| formula | space group | system | functional | remark | result | experiment |
|---|---|---|---|---|---|---|
| BaAuAlGe2 | I4mm | - | r2SCAN+SOC | - | average volume per atom 23 Å^3/atom | - |
| RuBiSe | P21/c, #14 | - | PBEsol | doubtful | static ε_r 42 | - |
| Ga4PBi3 | R3m | - | PBEsol | - | DOS near E_F (about ±0.2 eV) 0.115 states/eV per atom | - |
| ordered Cd0.4Zn0.6Te | I-4m2, #119 | sheared by +1.2% between the [100] and [001] axes | PBEsol | - | calculated bandgap energy 0.9 eV | Cd0.4Zn0.6Te (alloy, zinc blende, F-43m): optical gap 1.7 eV (film, direct; thermally evaporated, annealed at 400 C in Ar, UV-VIS-NIR spectroscopy) |
| SrCdZn2Si2 | P-3m1 | - | LDA | - | average volume per atom 19 Å^3/atom | - |
| CdGaSbTe | R3m, #160 | - | rev-vdW-DF2 | doubtful: it includes the strain energy of another functional's geometry | enthalpy of formation -0.2 eV atom⁻¹ | - |
| InAl2P2As | I-4m2, #119 | - | evGW@r2SCAN | - | calculated lowest direct bandgap 2.598 eV | - |
| chalcopyrite magnesium germanium diphosphide | - | sheared by +2.25% between the [100] and [001] axes | PBEsol+D3(BJ) | - | calculated bandgap energy 1.2 eV | unstrained MgGeP2 (sphalerite, F-43m): band gap 2.0 eV |
| WRuCoCu | Pmmm | - | PBEsol | - | lowest optical phonon frequency at Γ (imaginary shown as negative) 107.2 cm-1 | - |
| chalcopyrite zinc germanium diarsenide | I-42d, #122 | - | PBEsol | - | average volume per atom 22 Å^3/atom | volume 22.40 Å³/atom (diffraction) |
| Re2N | P63/mmc | - | r2SCAN+rVV10 | - | DOS near E_F (about ±0.2 eV) 0.339 states/eV per atom | - |
| YLaAl4 | F-43m | - | r²SCAN | - | lowest optical phonon frequency at Γ (imaginary shown as negative) 135.4 cm-1 | - |